Simulation summary

Q: What does r2SCAN give for hexagonal CdS?
A: The C33 is 92.64 GPa, the C44 is 14.78 GPa, the Hill-averaged Poisson ratio is 0.372, the longitudinal sound velocity v_l (polycrystalline) is 4.200 km/s, the transverse elastic wave velocity in the polycrystal is 1.895 km/s and the Debye temperature from elastic constants is 216.1 K.
Measurements on it find a C33 of 93.9 GPa (hexagonal (6mm), single crystal), a C44 of 14.3 GPa (wurtzite, single crystal, isothermal, static bending and torsion), a Poisson's ratio of 0.364 (isotropic average of measured elastic constants), a longitudinal speed of sound of 4.5 km/s (300 K), a transverse speed of sound of 1800 m/s, or 1.8 km/s (hexagonal, point group 6mm, single crystal, shear mode) and a Debye temperature of 215 K (wurtzite, calorimetric, low-temperature limit).